First-principles data

rhombohedral Hf₃PdPtZr₃ (space group R3, #146), superlattice period 1 + 1
functional: r2SCAN+rVV10
density of states within about 0.4 eV of the Fermi level: 1.034 states/eV per atom

tetragonal AsCa₂H₂Mn₂Sb (space group P4mm, #99), superlattice period 1 + 1
functional: SCAN+rVV10
remark: not the ground state; doubtful: the cells may be in different spin or electronic states, so their differences needn't come from the stated change
net moment: 0.61 μB/atom

monoclinic Ir₄PdV (space group C2/m, #12)
functional: MACE-MPA-0 (machine-learned potential)
energy of formation: -0.17 eV/atom

HfAuGeSi (space group P4/nmm)
functional: MN15-L
density of states within about 0.4 eV of the Fermi level: 0.378 states/eV per atom

matlockite-type BaFI (space group P4/nmm)
functional: DFT-r2SCAN
volume: 29.2 Å³/atom
expt.: volume = 28.74 Å³/atom (diffraction)

trigonal KNaSe₄Yb₂ (space group P-3m1, #164), superlattice period 2 + 2
functional: DFT-r2SCAN
volume: 26.5 Å³/atom

orthorhombic AgBaCa (space group Cmcm, #63)
functional: MACE-MPA-0 (machine-learned potential)
volume: 37.7 Å³/atom

monoclinic AuCuNiSr (space group Pm, #6), superlattice period 1 + 1
functional: DFT-r2SCAN
density: 8.073 g/cm³
mean distance to the nearest neighbour: 2.580 Å
lattice constant a: 5.744 Å
lattice constant b: 4.278 Å
lattice constant c: 7.229 Å
β of the conventional cell: 109.6 °

monoclinic Ba₂BrCINP (space group Pm, #6), superlattice period 2 + 2
functional: DFT-r2SCAN
mean electron mass: 1.56 m_e

orthorhombic AgCdFeNiZn₄ (space group Pmmm, #47), superlattice period 1 + 1
functional: DFT-r2SCAN
remark: doubtful
net moment: 0.34 μB/atom

orthorhombic Ag₄SSe₄Si₂Te (space group Pmc2₁, #26), superlattice period 2 + 2
functional: DFT-HSE06
density: 5.261 g/cm³
mean distance to the nearest neighbour: 2.390 Å
lattice constant a: 12.41 Å
lattice constant b: 7.323 Å
lattice constant c: 6.692 Å
mean distance from S to its 4 nearest neighbours: 2.481 Å

monoclinic GeS₄Si (space group P2₁, #4)
functional: vdW-DF-C09
remark: doubtful: it includes the strain energy of another functional's geometry
energy of formation: -0.66 eV/atom